Computed values

compound	symmetry	case	functional	remark	average volume per atom [A^3/atom]	measured
SrPdP$_{6}$	#12	-	SOGGA	-	20	-
Ti$_{3}$SnO$_{8}$	#3	-	rigid-ion Morse (force field)	-	11	-
RbCsSc$_{2}$S$_{4}$	#187	-	DFT (PBEsol)	-	24	-
TiAg$_{2}$Al	#123	-	EAM (force field)	doubtful: it relaxed to a cell whose proportions differ from the given one's by over 8%	17	-
Sc$_{4}$RuAg$_{3}$	#123	-	vdW-DF2	-	20	-
Sr$_{2}$TeCl$_{2}$	#166	-	SCAN+rVV10	-	33	-
Ba$_{2}$SrZr$_{3}$O$_{9}$	#35	-	vdW-DF-C09	doubtful	15	-
ZnMg2S3	P3m1	-	DFT (PBEsol)	-	21	-
SiCl3	R-3	at 1.5 GPa	HSE06+D3	-	27	-
FeCoIn	#107	-	BEEF-vdW	-	15	-
Hf$_{2}$GeAs$_{3}$	#115	-	r²SCAN+rVV10	-	18	-
RuRh$_{4}$Ni$_{5}$	#156	(0001) in-plane biaxial strain of +1.5%	PET-OMat-S (machine-learned potential)	-	13	-
C7H3ClN2O2	P-1	-0.8% uniaxial strain along [010]	r²SCAN+D3(BJ)	-	12	unstrained C7H3ClN2O2 (P-1): volume 12.91 Å³/atom (294 K, diffraction)
CsCdCO$_{3}$F	#187	-	BLYP	-	17	-
Zn4Hg3Se3Te4	R3m	-	DFT (PBEsol)	-	28	-
In$_{3}$AlGa$_{2}$P$_{3}$Sb$_{3}$	#157	P31m ordered phase, 33% dissimilar pairs	r2SCAN meta-GGA	-	27	-